First-principles data

VMoO5 (#85), Lu substituting for Mo, substitution level 1/4
functional: GGA-PBEsol
lattice constant a: 6.653 Å
lattice constant c: 4.373 Å
mean distance from the doped site to its 4 nearest neighbours: 2.061 Å
change in volume per atom: 0.921 %

YCuAs2 (#12), Sb substituting for As (4-fold site), substitution level 1/16
functional: r²SCAN
remark: doubtful: the cells may differ in a second way, such as a distortion that only some of them made, so their differences needn't come from the stated change
lattice constant a: 5.553 Å
lattice constant b: 5.510 Å

Cd2SiO4 (#70)
functional: r²SCAN
lattice constant a: 6.013 Å
lattice constant b: 9.815 Å
lattice constant c: 11.87 Å
experiment: a = 6.011 Å (single crystal, single-crystal X-ray diffraction, on the paper's own axes)

Rh4Pd (#71)
functional: r²SCAN
lattice constant a: 2.703 Å
lattice constant b: 3.811 Å
lattice constant c: 13.54 Å
density: 12.34 g/cm³
mean distance to the nearest neighbour: 2.668 Å
shortest distance between two atoms: 2.660 Å

NpP (#221)
functional: GGA-PBEsol
lattice constant a: 3.323 Å
density: 12.13 g/cm³
mean distance to the nearest neighbour: 2.878 Å
mean distance from P to its 8 nearest neighbours: 2.878 Å

TiNbNi (Ima2)
functional: r²SCAN
lattice constant a: 4.857 Å
lattice constant b: 6.094 Å
lattice constant c: 6.101 Å
density: 7.336 g/cm³
mean distance to the nearest neighbour: 2.537 Å
shortest distance between two atoms: 2.429 Å

Hf4FeCu3 (#47)
functional: r²SCAN
lattice constant a: 3.138 Å
lattice constant b: 4.567 Å
lattice constant c: 9.100 Å

In3GaPSb3 (P1)
functional: r²SCAN
lattice constant a: 4.446 Å
lattice constant b: 7.649 Å
lattice constant c: 7.725 Å

In7P6As (#44), Si substituting for In (site 3 of 4), substitution level 1/14
functional: r²SCAN
lattice constant a: 4.208 Å
lattice constant b: 29.16 Å
lattice constant c: 5.886 Å
mean distance from the doped site to its 4 nearest neighbours: 2.354 Å
change in volume per atom: -1.252 %

Al5As3Sb2 (Cm), Sn substituting for Sb, 1 in 6
functional: r²SCAN
lattice constant a: 7.189 Å
lattice constant b: 20.92 Å
lattice constant c: 4.096 Å
mean distance from the doped site to its 4 nearest neighbours: 2.643 Å
change in volume per atom: -0.014 %

La5Ni5Cu2 (#12), Ca substituting for La (11-fold site), substitution level 1/15
functional: r²SCAN
lattice constant a: 14.45 Å
lattice constant b: 3.887 Å
lattice constant c: 11.24 Å
mean distance from the doped site to its 11 nearest neighbours: 3.067 Å
change in volume per atom: -0.531 %

CaZrP2 (#160)
functional: r²SCAN
lattice constant a: 3.836 Å
lattice constant c: 20.42 Å
density: 3.701 g/cm³
mean distance to the nearest neighbour: 2.722 Å
shortest distance between two atoms: 2.659 Å

LaRuSi2 (#11)
functional: r²SCAN
lattice constant a: 4.543 Å
lattice constant b: 4.118 Å
lattice constant c: 8.387 Å
density: 6.426 g/cm³
mean distance to the nearest neighbour: 2.565 Å
β of the conventional cell: 102.7 °

FeSi-type RuSi (P213), Pd substituting for Si, 1 in 16
functional: r²SCAN
lattice constant a: 4.717 Å
mean distance from the doped site to its 13 nearest neighbours: 2.724 Å
change in volume per atom: 0.758 %

ordered Hf0.5Ti0.5Si2 (#22)
functional: GGA-PBEsol
lattice constant a: 4.888 Å
lattice constant b: 8.361 Å
lattice constant c: 8.709 Å
density: 6.320 g/cm³
mean distance to the nearest neighbour: 2.578 Å
shortest distance between two atoms: 2.562 Å

Li2CdSiO4 (#31), In substituting for Si, substitution level 1/4
functional: r²SCAN
lattice constant a: 6.633 Å
lattice constant b: 5.442 Å
lattice constant c: 5.074 Å
mean distance from the doped site to its 4 nearest neighbours: 2.033 Å
change in volume per atom: 4.716 %

TaMo3Ge7Si (#6), W substituting for Mo (next to 9 Ge), substitution level 1/6
functional: r²SCAN
lattice constant a: 6.368 Å
lattice constant b: 3.440 Å
lattice constant c: 8.635 Å
mean distance from the doped site to its 9 nearest neighbours: 2.676 Å
change in volume per atom: 0.039 %

ordered Hf1.5Zr0.5CSn (#156)
functional: r²SCAN
lattice constant a: 3.344 Å
lattice constant c: 14.46 Å

Ge4Si3C3 (Cm)
functional: r²SCAN
lattice constant a: 11.05 Å
lattice constant b: 3.407 Å
lattice constant c: 8.842 Å

FeSb2Se4 (#2)
functional: GGA-PBEsol
remark: not the ground state
lattice constant a: 3.866 Å
lattice constant b: 6.579 Å
lattice constant c: 13.58 Å

CePdGa6 (#123)
functional: GGA-PBEsol
lattice constant a: 4.317 Å
experiment: a = 4.345, c = 7.917 Å (layered tetragonal, single crystal X-ray diffraction)

double perovskite Sr2CoTeO6
functional: r²SCAN
lattice constant a: 5.660 Å
lattice constant b: 5.622 Å
lattice constant c: 9.709 Å
experiment: a = 5.644 Å (powder, 298 K, joint X-ray and neutron Rietveld refinement, on the paper's own axes)

V9Te8 (P1), Nb substituting for V (site 1 of 9), 1 in 18
functional: r²SCAN
lattice constant a: 7.144 Å
lattice constant b: 7.238 Å
lattice constant c: 7.565 Å
mean distance from the doped site to its 8 nearest neighbours: 2.784 Å
change in volume per atom: 0.705 %

TiFeSi (#62)
functional: r²SCAN
lattice constant a: 6.014 Å
lattice constant b: 3.888 Å
lattice constant c: 6.632 Å

ordered CdS0.5Se0.5 (#24), Sb substituting for S (site 1 of 2), substitution level 1/8
functional: r²SCAN
lattice constant a: 6.002 Å
lattice constant b: 5.989 Å
lattice constant c: 24.56 Å
mean distance from the doped site to its 4 nearest neighbours: 2.760 Å
change in volume per atom: 1.979 %

In2Ga2PSb3 (R-3m)
functional: r²SCAN
lattice constant a: 4.007 Å
lattice constant c: 41.49 Å
density: 6.610 g/cm³
mean distance to the nearest neighbour: 2.794 Å
shortest distance between two atoms: 2.757 Å

LiNbO3-type ZnGeO3, B substituting for Ge, substitution level 1/8
functional: r²SCAN
lattice constant a: 4.978 Å
lattice constant c: 13.36 Å
mean distance from the doped site to its 6 nearest neighbours: 2.121 Å
change in volume per atom: 0.798 %

InSn2Br5 (#69), Zn substituting for In, substitution level 1/4
functional: r²SCAN
lattice constant a: 11.77 Å
lattice constant b: 11.80 Å
lattice constant c: 14.51 Å

CuPS (#62)
functional: r²SCAN
lattice constant a: 11.08 Å
lattice constant b: 3.548 Å
lattice constant c: 5.281 Å

TiZnIn2 (#123)
functional: r²SCAN
lattice constant a: 4.237 Å
lattice constant c: 4.131 Å

Y2NiIn (#123)
functional: r²SCAN
lattice constant a: 3.422 Å
lattice constant c: 7.828 Å
density: 6.365 g/cm³
mean distance to the nearest neighbour: 3.020 Å
shortest distance between two atoms: 2.918 Å

La3Al4Ge2 (#12), Zn substituting for Ge, substitution level 1/6
functional: r²SCAN
lattice constant a: 11.71 Å
lattice constant b: 4.346 Å
lattice constant c: 8.770 Å
mean distance from the doped site to its 3 nearest neighbours: 2.464 Å
change in volume per atom: 0.743 %